DFT results

Calculations on CsAt [Pm-3m] with HSE06 yield a theoretical least direct gap of 3.99 eV, a theoretical band gap with spin-orbit coupling of 3.07 eV and a theoretical least direct gap with spin-orbit coupling of 3.07 eV.

With r2SCAN+SOC, we obtain for ordered AuGaSe₀.₅S₁.₅ [No. 5] a valence spin splitting of 93 meV, a valence spin splitting coefficient α of 0.51 eV Å, a conduction spin splitting of 7 meV and a conduction spin splitting coefficient α of 0.31 eV Å.

With r2SCAN+rVV10, we obtain for RbAs₂S₄ [No. 2] an electrons per atom (filled shells, Rb 4p) of 6.0, a band centre from the valence band top (filled shells, Rb 4p) of -10.46 eV, an electrons per atom (filled shells, As 4s) of 1.8, a band centre from the valence band top (filled shells, As 4s) of -10.15 eV, an electrons per atom (filled shells, As 4p) of 2.7 and an electrons per atom (filled shells, S 3p) of 4.5.

Calculations on Cs₂Li₂B₂P₄O₁₅ [No. 2] with r2SCAN yield a theoretical least direct gap of 6.32 eV.

With r2SCAN, we obtain for the gallium aluminum germanide GaAl₁₄Ge [No. 38] an electrons per atom (filled shells, Ge 4s) of 1.5, a band centre from the Fermi level (filled shells, Ge 4s) of -7.72 eV, an electrons per atom (filled shells, Ge 4p) of 2.7 and a band centre from the Fermi level (filled shells, Ge 4p) of -4.25 eV.

With r2SCAN+U, we obtain for Li₅Cu(PO₄)(P₂O₇) [No. 2] a volume of 11.0 Å³ per atom.

Calculations on Sc2CrPd9 [P4/mmm] with r2SCAN yield a bulk modulus of 160 GPa.

With HSE06, we obtain for the potassium lithium cerium sulfide KLiCeS₃ [No. 11] a theoretical band gap of 2.24 eV.

With r2SCAN, we obtain for the Nb-Ru-Rh-Pd compound NbRuRhPd [No. 47] an interband ε2 (3 eV) of 31 and an interband ε2 (5 eV) of 7.9.

With r2SCAN+rVV10, we obtain for K₂CuBr₂Cl [No. 63] a distance to the next valence band of 0.00 eV.

Calculations on La2MgIn9 [P4/mmm] with r2SCAN yield an interband ε2 (3 eV) of 8.8 and an interband ε2 (5 eV) of 4.3.

With r2SCAN, we obtain for CuGaAl4 [C2/m] a colour CIELAB (L*) of 93, a colour CIELAB (a*) of -1, a colour CIELAB (b*) of 0.00 and a colour CIELAB (C*) of 1.

With r2SCAN+U, we obtain for V2O3 [P-1] an electrons per atom (filled shells, V 3d) of 3.1, a band centre from the valence band top (filled shells, V 3d) of -2.57 eV, an electrons per atom (filled shells, O 2p) of 5.0 and a band centre from the valence band top (filled shells, O 2p) of -4.71 eV.

With r2SCAN+SOC, we obtain for CrZrSnO6 [P42nm] a magnetic anisotropy constant of 0.080 MJ/m³ and a magnetic anisotropy energy of 0.051 meV per magnetic atom.

With r2SCAN, we obtain for the Ti-V-Pd compound TiVPd₁₄ [No. 123] a net magnetic moment of 0.07 μB per atom.

With HSE06, we obtain for RbMgSbS₃ [No. 11] a theoretical least direct gap of 2.59 eV, a theoretical band gap with spin-orbit coupling of 2.33 eV and a theoretical least direct gap with spin-orbit coupling of 2.53 eV.

Calculations on the tantalum vanadium gold nitride TaV₂AuN [No. 123] with r2SCAN yield a Curie Weiss temperature of -439 K.

With r2SCAN+rVV10, we obtain for the thallium scandium indium chloride TlScIn₂Cl₆ [No. 148] a quadrupole coupling size (Cl) of 7.64 MHz and a highest NQR line (Cl) of 4.40 MHz.

With r2SCAN, we obtain for Zr2AuGa [P4/mmm] a field gradient Vzz (Zr) of 1.66 ×10²¹ V/m², a field gradient's asymmetry (Zr) of 0.00, a quadrupole coupling size (Zr) of 7.08 MHz, a highest NQR line (Zr) of 2.12 MHz, a field gradient Vzz (Ga) of -9.32 ×10²¹ V/m² and a field gradient's asymmetry (Ga) of 0.00.

Calculations on AmAt₂·2H₂O [No. 15] with r2SCAN shifted to the HSE06 gap yield a theoretical onset above band gap of 1.15 eV, an onset of direct absorption at 10 per μm of 3.38 eV, a direct absorption at 589 nm of 0.14 per μm and an efficiency of an ideal solar cell 0.5 μm thick by direct absorption of 6.8 %.

With r2SCAN+U, we obtain for the barium copper fluoride Ba₄Cu₆F₁₉ [No. 197] a mean Bader charge (Ba) of 1.74 e, a mean Bader charge (Cu) of 1.33 e and a mean Bader charge (F) of -0.79 e.

With r2SCAN+U+rVV10 shifted to the HSE06 gap, we obtain for the cobalt manganese oxide CoMn₃O₈ [No. 166] an onset of direct absorption at 1 per μm of 2.76 eV, a theoretical onset above band gap of 0.19 eV, an onset of direct absorption at 10 per μm of 3.21 eV, a direct absorption at 589 nm of 0.00 per μm and an efficiency of an ideal solar cell 0.5 μm thick by direct absorption of 6.8 %.

Calculations on ordered ScMg₀.₅Zn₀.₅Pt₂ [No. 166] with r2SCAN yield a formation energy of -1.05 eV per atom.

With r2SCAN+rVV10, we obtain for the thallium lead cerium iodide Tl₂PbCeI₈ [No. 10] a nearest neighbours (Ce–I) of 2.98 Å, a nearest neighbours (Pb–I) of 3.17 Å and a nearest neighbours (Tl–I) of 3.29 Å.

Calculations on the zinc sulfide ZnS [No. 156] with r2SCAN shifted to the HSE06 gap yield a refractive index at long wavelengths of 2.28, an electronic permittivity of 5.21, a refractive index at 589 nm of 2.37, a birefringence at long wavelengths of 0.006, a birefringence at 589 nm of 0.006 and a Abbe number of 20. In experiments on ZnS (ZnS type), the electronic permittivity is 5.07. In experiments on ZnS (sphalerite, F-43m), the refractive index is 2.368 (visible). In experiments on ZnS (wurtzite, P63mc), the size of the birefringence is 0.004 (single crystal, at 1400 nm).

Calculations on C₂H₈AsNO₆ [No. 14] with r2SCAN+SOC yield a r2SCAN gap with the coupling of 4.99 eV.

Calculations on the silver manganese tantalum sulfide AgMnTaS₄ [No. 74] with r2SCAN yield a largest spin moment within a sphere of 4.13 μB, a mean spin splitting in the top 1 eV of filled states of 0.126 eV, a mean spin splitting in the bottom 1 eV of empty states of 0.090 eV, a largest spin polarisation of a current of 48 % and a best other order less best altermagnet of 2.9 meV per magnetic atom.

Calculations on the W-Ni-Ir compound WNi₄Ir [No. 216] with r2SCAN yield a magnetisation of 0.29 T and a spin polarisation at Fermi level of -1 %.

With r2SCAN+U, we obtain for inverse spinel MgFe₂O₄ [No. 74] a bulk modulus of 184 GPa. When MgFe2O4 (spinel, Fd-3m) is measured, the bulk modulus is 170.5 GPa (300 K, powder XRD equation of state).

With r2SCAN, we obtain for the iron boride FeB₂ [No. 62] a formation energy of -0.14 eV per atom.

With r2SCAN+U, we obtain for the barium terbium manganese oxide BaTbMn₂O₆ [No. 65] a states at the Fermi level of 0.12 per eV per atom.

Calculations on NaSrBO3 [P21/c] with r2SCAN yield an electron mass (at 13° from the normal to the ab plane) of 0.39 m_e, an electron mass (at 13° from a) of 0.70 m_e and an electron mass (along b) of 0.76 m_e.